{"formula": "ordered Mg₀.₅Hg₀.₅S", "sg": "P1", "xc": "HISS", "computed max. energy gap near EF [eV]": 2.518, "computed energy of the lowest unoccupied state relative to the highest occupied state [eV]": 2.518}
{"formula": "Ba₅Bi₂O₂", "sg": "P4/mmm", "xc": "DD-RSH-CAM", "computed max. energy gap near EF [eV]": 0.746, "computed energy of the lowest unoccupied state relative to the highest occupied state [eV]": 0.746}
{"formula": "In₆Ga₂TeSe₇", "case": "neutral v(In) defect (site 3 of 6) in a sheet, 32-atom simulation cell", "xc": "HSE06 hybrid DFT", "computed max. energy gap near EF [eV]": 1.261, "computed energy of the lowest unoccupied state relative to the highest occupied state [eV]": 0.000}
{"formula": "Sn₂SiGeO₈", "sg": "C2", "case": "neutral Ge(Sn) defect, 24-atom simulation cell", "xc": "HSE06@PBE", "computed max. energy gap near EF [eV]": 4.702, "computed energy of the lowest unoccupied state relative to the highest occupied state [eV]": 4.702}
{"formula": "Rb₂Ag₂ZrS₂Se₂", "sg": "C2", "case": "Ta(Zr) defect, sublattice concentration 1/4", "xc": "HSE06 hybrid DFT", "computed max. energy gap near EF [eV]": 2.573, "computed energy of the lowest unoccupied state relative to the highest occupied state [eV]": 0.000}
{"formula": "ZrTiGe2O8", "sg": "Cmm2", "xc": "evGW@r2SCAN", "computed max. energy gap near EF [eV]": 4.447, "computed energy of the lowest unoccupied state relative to the highest occupied state [eV]": 4.447}
{"formula": "BaCaRu₂O₈", "sg": "R3̄", "xc": "DD-r2SCANH", "computed max. energy gap near EF [eV]": 3.558, "computed energy of the lowest unoccupied state relative to the highest occupied state [eV]": 3.558, "maximum spin magnetic moment on a single atom [μ_B]": 0.992}
{"formula": "MgGaAlSe₂Te₂", "sg": "P1", "case": "Sb(Se) defect (site 1 of 2), sublattice concentration 1/10", "xc": "DD-r2SCANH", "computed max. energy gap near EF [eV]": 1.766, "computed energy of the lowest unoccupied state relative to the highest occupied state [eV]": 1.766, "total magnetic moment per cell [μ_B]": 1, "maximum spin magnetic moment on a single atom [μ_B]": 0.359}
{"formula": "K₃PdH₅", "sg": "P4/mbm", "case": "Ag(K) defect (10-fold site), sublattice concentration 1/12", "xc": "r2SCAN+D3(BJ)-ATM", "computed max. energy gap near EF [eV]": 3.432, "computed energy of the lowest unoccupied state relative to the highest occupied state [eV]": 3.432}
{"formula": "tetragonal strontium hafnate", "case": "Cd(Hf) defect, sublattice concentration 1/6", "xc": "DD-r2SCANH", "computed max. energy gap near EF [eV]": 4.644, "computed energy of the lowest unoccupied state relative to the highest occupied state [eV]": 0.000, "total magnetic moment per cell [μ_B]": 2, "maximum spin magnetic moment on a single atom [μ_B]": 0.368, "expt.": "undoped SrHfO3 (cubic perovskite, Pm-3m): band gap = 6.1 eV"}
{"formula": "AgP2BiS6", "sg": "P-1", "case": "Ti substituting for Bi, 1 in 4", "xc": "HSE06 hybrid DFT", "computed max. energy gap near EF [eV]": 2.361, "computed energy of the lowest unoccupied state relative to the highest occupied state [eV]": 2.361, "total magnetic moment per cell [μ_B]": 1, "maximum spin magnetic moment on a single atom [μ_B]": 0.873, "expt.": "undoped AgP2BiS6 (P-1): band gap = 1.7 eV (powder, 295 K, diffuse reflectance)"}
{"formula": "chalcopyrite ZnSiAs2", "sg": "I-42d", "case": "Te substituting for As, 5% Te", "xc": "r2SCAN+SOC", "computed max. energy gap near EF [eV]": 1.375, "computed energy of the lowest unoccupied state relative to the highest occupied state [eV]": 0.000, "expt.": "undoped ZnSiAs2 (chalcopyrite, I-42d): band gap = 1.7 eV (300 K, direct)"}
{"formula": "In₅Ga₃Te₄Se₄", "sg": "Pm", "case": "S(Te) defect (site 4 of 4), sublattice concentration 1/8", "xc": "r2SCAN+D3(BJ)", "remark": "doubtful", "computed max. energy gap near EF [eV]": 0.666}
{"formula": "wolframite-type nickel molybdate", "sg": "P2/c", "case": "Au(Ni) defect, sublattice concentration 1/4", "xc": "HSE06 hybrid DFT", "remark": "not the ground state; doubtful", "computed max. energy gap near EF [eV]": 0.789, "expt.": "undoped NiMoO4 (P2/c): band gap = 1.7 eV (polycrystal, 295 K, optical reflectance edge)"}
{"formula": "SnSSe", "sg": "P6₃mc", "xc": "r2SCAN-L", "computed max. energy gap near EF [eV]": 1.008, "computed energy of the lowest unoccupied state relative to the highest occupied state [eV]": 1.008, "expt.": "SnSSe (alloy, P-3m1): band gap = 1.59 eV (nanostructure, diffuse reflectance)"}
{"formula": "H2CoSO5", "sg": "C2/c", "case": "N substituting for O (next to 1 H and 1 S), 10% N", "xc": "vdW-DF-cx", "remark": "doubtful: the moment doesn't fit the electron count, so bands are partly filled on this k-mesh", "computed max. energy gap near EF [eV]": 2.158, "computed energy of the lowest unoccupied state relative to the highest occupied state [eV]": 0.000}
{"formula": "Ca₅MnSe₆", "sg": "C2/m", "case": "neutral Seᵢ defect, 36-atom simulation cell", "xc": "DSH", "computed max. energy gap near EF [eV]": 3.216, "computed energy of the lowest unoccupied state relative to the highest occupied state [eV]": 3.216, "total magnetic moment per cell [μ_B]": 15, "maximum spin magnetic moment on a single atom [μ_B]": 4.786}
{"formula": "Sn₂TiO₄", "sg": "P4₂/mbc", "case": "Br(O) defect (next to 1 Sn and 2 Ti), sublattice concentration 1/16", "xc": "r2SCAN meta-GGA", "remark": "doubtful", "computed max. energy gap near EF [eV]": 0.705, "expt.": "undoped Sn2TiO4 (P42/mbc): band gap = 1.5 eV (powder, surface photovoltage spectroscopy)"}
{"formula": "hexagonal gallium(III) phosphide", "case": "Ni(Ga) defect, sublattice concentration 1/18", "xc": "HSE06 hybrid DFT", "computed max. energy gap near EF [eV]": 1.107, "computed energy of the lowest unoccupied state relative to the highest occupied state [eV]": 0.187, "expt.": "GaP (wurtzite, P63mc): band gap = 2.13 eV (nanostructure, 4 K)"}
{"formula": "Hg₂Zn₂S₃Se", "sg": "Pm", "xc": "HSE06 hybrid DFT", "computed max. energy gap near EF [eV]": 1.284, "computed energy of the lowest unoccupied state relative to the highest occupied state [eV]": 1.284}
{"formula": "Ca₄PdO₆", "sg": "R3̄c", "case": "S(O) defect, sublattice concentration 1/24", "xc": "HISS", "computed max. energy gap near EF [eV]": 3.946, "computed energy of the lowest unoccupied state relative to the highest occupied state [eV]": 3.946}
{"formula": "MgZn₂O₃", "sg": "C222₁", "xc": "r2SCAN+D3(BJ)", "computed max. energy gap near EF [eV]": 2.072, "computed energy of the lowest unoccupied state relative to the highest occupied state [eV]": 2.072, "expt.": "MgZn2O3 (alloy, P63mc): band gap = 3.99 eV (film, optical transmission)"}
{"formula": "MgAg₂SiS₄", "sg": "I4̄2m", "case": "Bi(Si) defect, sublattice concentration 1/4", "xc": "HSE06 hybrid DFT", "computed max. energy gap near EF [eV]": 1.649, "computed energy of the lowest unoccupied state relative to the highest occupied state [eV]": 0.000}
{"formula": "Ga₃SiCN₃", "sg": "Pm", "case": "O(N) defect (site 3 of 3), sublattice concentration 1/12", "xc": "N12", "computed max. energy gap near EF [eV]": 2.385, "computed energy of the lowest unoccupied state relative to the highest occupied state [eV]": 0.000}